Calculated properties

AgAu2Sn (space group P4/mmm); GGA-PBEsol; lattice constant a 3.595 Å; lattice constant c 5.789 Å; density 13.78 g/cm³; mean distance to the nearest neighbour 2.846 Å
HfV3C3Si (space group R3m), on the lattice of HfTa3C3Si; GGA-PBEsol; density of states within about 0.2 eV of the Fermi level 0.824 states/eV per atom
Mn5B2Ga (space group I4/mcm); SevenNet-0 (machine-learned potential); elastic constant C44 54.77 GPa; Poisson's ratio (Hill average) 0.359; longitudinal speed of sound in a polycrystal 5.828 km/s; transverse speed of sound in a polycrystal 2.736 km/s; elastic Debye temperature 418.7 K
CoNi5PdPt (space group P4/mmm), [110] axis strained uniaxially by +0.5%; r²SCAN; density of states within about 0.2 eV of the Fermi level 0.981 states/eV per atom; spin polarisation near the Fermi level -68.23 %; largest spin moment on one atom 2.084 μB
FeHf2In (space group P4/mmm); HSE06; lowest optical phonon at the zone centre (negative if imaginary) 67.72 cm⁻¹
Pt2Si (space group I4/mmm); HSE06; volume 15.3 Å³/atom; vs lab value: volume = 15.49 Å³/atom (diffraction)
HIMnO (space group Pmc2_1); r²SCAN; lattice constant a 3.766 Å; lattice constant b 6.525 Å; lattice constant c 11.04 Å; density 4.867 g/cm³; mean distance to the nearest neighbour 1.776 Å; shortest distance from I to its first shell of neighbours 2.895 Å
Al7Ti3 (space group C2/m), -2.4% equibiaxial strain in (001); EAM (force field); energy relative to the unstrained cell 14.64 meV/atom; mean in-plane stress, positive in tension -6.070 GPa
Nb2Ru3V3 (space group Cmmm); r²SCAN; lattice constant a 6.168 Å; lattice constant b 8.667 Å; lattice constant c 4.346 Å; density 9.175 g/cm³; mean distance to the nearest neighbour 2.648 Å
Nb2Ru5Al (space group Pmmm); r²SCAN; density 10.15 g/cm³; mean distance to the nearest neighbour 2.669 Å; lattice constant a 3.546 Å; lattice constant b 4.044 Å; lattice constant c 8.189 Å; mean distance from the Al site to its 12 nearest neighbours 2.788 Å
S2Se4TaW2 (space group P3m1); LDA; density of states within about 0.2 eV of the Fermi level 0.304 states/eV per atom
TcAuF6 (space group R-3); LDA; calculated band gap 0.00 eV
C5H10F6N2O4S2 (space group P21/c); HSE06+D3(BJ) (remark: doubtful: it includes the strain energy of another functional's geometry); energy of formation -0.81 eV/atom
NiPd2Si4 (space group C2/m), uniaxial [100] strain of +1.6%, laterally clamped; PBEsol+DMFT; calculated band gap 0.00 eV
Mn2Ni6Pt (space group C2/m); r²SCAN; density of states within about 0.2 eV of the Fermi level 0.736 states/eV per atom; spin polarisation near the Fermi level -63.10 %; largest spin moment on one atom 3.732 μB
full-Heusler Co2FeGa, pressurized to 4.5 GPa; LDA; net moment 1.21 μB/atom; vs lab value: Co2FeGa (Fm-3m) at ambient pressure: saturation moment per atom = 1.29 μB